First-principles data

Formula	Symmetry	Case	Theory	Atomic volume [Å³/atom]	experiment
Sc2Cl3Br3	Pm	-	GGA-PBEsol	29.8	-
trigonal Ge2SiC	P3m1	at 1 GPa	rev-vdW-DF2	16.3	-
monoclinic TaNb3As2P2	Cm	-1.6% uniaxial strain along [010]	PET-OMat-S (machine-learned potential)	16.9	-
monoclinic TiTaGeSi3	C2	-2.4% biaxial strain in the (100) plane	GGA-PBE	14.3	-
B6O	R-3m	-3% uniaxial strain along [0001]	r²SCAN	7.1	unstrained B6O (R-3m): volume = 7.34 Å³/atom (diffraction)
Nb3Mo	Fm-3m	-	GGA-PBE	17.4	-
β-quicksilver	I4/mmm	-	GGA-PBEsol	24.1	Hg (P21/c): volume = 45.13 Å³/atom (diffraction)
fcc cobalt metal	-	-	GGA-PBE	10.9	volume = 11.13 Å³/atom (diffraction)
tetragonal Ba2S3	I41md	+4.5% uniaxial strain along [001]	GGA-PBEsol	27.8	-
Cd2Hg6S5Se3	P3m1	-	GGA-PBEsol	26.6	-
cubic cadmium aluminum selenide	Fd-3m	-	MACE-MPA-0 (machine-learned potential)	23.4	CdAl2Se4 (I-4): volume = 25.20 Å³/atom (diffraction)
trigonal TiCrN2	P3m1	+0.75% uniaxial strain along [0001]	GGA-PBE	11.5	-
trigonal NbMoN2	P-3m1	-2% biaxial strain in the (0001) plane	PET-MAD-S 1.6 (machine-learned potential)	10.1	-
TaZr2CGe2	P3m1	-	PET-OMAD-S (machine-learned potential)	18.8	-
tetragonal Ca3Cu2O4Cl2	I4/mmm	+2.4% uniaxial strain along [001]	PET-OMat-S (machine-learned potential)	15.2	-
tetragonal tantalum monoarsenide	I41md	-	GGA-PBE	17.6	-
monoclinic InGa3O6	Cm	at 4.5 GPa	GFN1-xTB (tight binding)	11.9	-
monoclinic Cu2CoSnTe4	C2	-	PET-OMat-S (machine-learned potential)	28.2	-
hexagonal hafnium(III) chloride	P63/mcm	at 0.5 GPa	LDA	22.6	-
columbium	-	-	GGA-PBE	18.2	volume = 18.07 Å³/atom (diffraction)
rock-salt caesium fluoride	-	at 4 GPa	SevenNet-0 (machine-learned potential)	24.7	CsF (Fm-3m) at ambient pressure: volume = 27.11 Å³/atom (diffraction)
cubic SnSiO4	F-43m	-	r²SCAN	22.2	-
wurtzite BeS	P63mc	at 20 GPa	GGA-PBEsol	12.2	-
rhombohedral ScBN2	R3m	-	GGA-PBEsol	9.8	-